First-principles data

rev-vdW-DF2 predicts that a sheet of Ge2SSe in Pmc21 (1 layer) has an ionization potential of 4.79 eV. In experiments on Ge2SSe (alloy, Pnma), the ionisation energy is 5.6 eV (XPS). PBE+D3 predicts that the (110) surface of LiSi2N3 in Cmc21 (9.1 Å film) (remark: doubtful: it includes the strain energy of another functional's geometry) has a surface energy σ of 2.01 J m-2. LDA predicts that a neutral Se vacancy in 2H-MoSe2 in P63/mmc, #194 (supercell size: 24 atoms, chemical potential limit: Se-rich) (remark: doubtful: it includes the strain energy of another functional's geometry) has a defect formation energy of 3.22 eV. LDA gives the (100) surface of LiMnPO4 in I-4 (9.7 Å film) (remark: doubtful: it includes the strain energy of another functional's geometry) a surface energy σ of 0.82 J m-2.